LuBiAl2O6 (R32, no. 155)
functional: SevenNet-0 (machine-learned potential)
lowest ω_opt(Γ) (< 0 if imaginary): -110.9 1/cm

RbAgO (I4/mmm, no. 139), (001)-plane biaxial strain: -0.5%
functional: DFT-PBEsol
electron effective mass: 0.49 m_0

Sr2HfSnS6 (P4/mmm, no. 123), external pressure of 2.5 GPa
functional: DFT-PBE
remark: doubtful
average DOS within approximately ±0.2 eV of the Fermi level: 0.213 states/eV per atom

EuGa4 (I4/mmm), +3% biaxial strain in the (001) plane
functional: DFT-PBE
lattice parameter a: 4.564 Å
unit cell dimension c: 10.35 Å
ρ: 6.639 g/cc
mean distance to the closest neighbouring atom: 2.746 Å
minimum first-shell coordination distance d_min of Eu: 3.450 Å
maximum distance from Eu to its first-shell neighbors: 3.459 Å
experiment: unstrained EuGa4 (I4/mmm): a = 4.407, c = 10.635 Å

CsCl-type RbI (Pm-3m), at 1 GPa
functional: B3LYP
calculated Eg (direct): 5.158 eV
experiment: RbI (Fm-3m) at ambient pressure: optical gap 5.7 eV (lowest absorption peak)

PbSiCl6 (P312, no. 149), [11-20], [0001] shear strain component = +1.5%
functional: PBE+D3(BJ)
remark: doubtful
mh* (harmonic average over directions): 2.730 m_0

Cd2ZnS2Se (I-4m2, no. 119), (001)-plane biaxial strain: +0.5%
functional: PBE0@PBE
calculated bandgap: 2.73 eV

CdHgTe2 (P-6m2, no. 187)
functional: DFT-PBE
lattice parameter a: 4.899 Å
unit cell dimension c: 6.916 Å
ρ: 6.565 g/cc
mean distance to the closest neighbouring atom: 2.828 Å
minimum first-shell coordination distance d_min of Te: 2.828 Å
maximum distance from Te to its first-shell neighbors: 2.828 Å

Ga3Al4NAs6 (R3m, no. 160)
functional: PET-OMAD-S+D3(BJ) (machine-learned potential)
elastic tensor component C44: 29.24 GPa
νH: 0.363
Vickers hardness HV from an empirical formula: 3.577 GPa
polycrystalline P-wave velocity: 4.913 km/s
transverse sound velocity vt of the polycrystalline aggregate: 2.280 km/s
θD from elastic constants: 280.2 K

NiSi2 (Fm-3m, no. 225), -2.4% (110) biaxial strain, out-of-plane dimension fixed
functional: DFT-PBE
average DOS within approximately ±0.2 eV of the Fermi level: 0.294 states/eV per atom
mean Fermi velocity ⟨vF⟩: 6.417 10⁵ m/s
total energy per atom referenced to zero strain: 16.90 meV per atom
average in-plane stress (tensile positive): -8.977 GPa

LaNiGa2 (Cmmm, no. 65), ε = +3.6% along [010], all other strain components zero
functional: DFT-PBEsol
average DOS within approximately ±0.2 eV of the Fermi level: 0.710 states/eV per atom

TiTaO4 (Cmmm)
functional: DFT-PBEsol
cell volume per atom: 11.1 Å^3/atom

TaW3Se5Te3 (Pm, no. 6), ε = +1.5% along [100], all other strain components zero
functional: PBE+D3(BJ)
remark: doubtful: the cell may not be fully relaxed
mean distance to the closest neighbouring atom: 2.599 Å
minimum first-shell coordination distance d_min of Te: 2.724 Å
maximum distance from Te to its first-shell neighbors: 2.779 Å

BaCaFe2O6 (P4/mmm, no. 123), FM state
functional: DFT-PBEsol
remark: doubtful
average DOS within approximately ±0.2 eV of the Fermi level: 0.225 states/eV per atom
electron spin polarization in an energy window around EF: -31.16 %

PbZnS2 (P-6m2, no. 187)
functional: MACE-MPA-0 (machine-learned potential)
remark: without LO-TO splitting
highest phonon wavenumber at q = 0 (without LO–TO splitting): 255 1/cm

PbPN3 (Amm2, no. 38)
functional: DFT-PBE
electron effective mass: 0.27 m_0